zinc-blende AlP [#216], (001)-plane biaxial strain: -1%; GFN1-xTB (tight binding); average volume per atom 21.3 Å³ per atom
CdTe; bond-order (force field); average volume per atom 34.1 Å³ per atom; vs experiment: volume 34.01 Å³/atom (diffraction)
Ru$_2$GeTa [#123]; DFT-r2SCAN; calculated electronic band gap 0.00 eV
AlCu [#51]; DFT-PBEsol; average volume per atom 13.0 Å³ per atom; vs experiment: AlCu (C2/m): volume 14.03 Å³/atom (diffraction)
6H-SiC [P63mc], +1.5% uniaxial strain along [0001]; DFT-r2SCAN; average volume per atom 10.4 Å³ per atom; vs experiment: unstrained SiC (6-layer polytype, P63mc): volume 10.36 Å³/atom (diffraction)
Cd$_3$SnTe$_4$ [#123]; DFT-PBEsol; calculated electronic band gap 0.00 eV
antifluorite Li$_2$S [#225]; PBEsol+SOC; calculated electronic band gap 3.18 eV
wurtzite CdSe; PBE0@PBE; calculated minimum direct energy gap 2.182 eV; vs experiment: band gap 1.74 eV (300 K)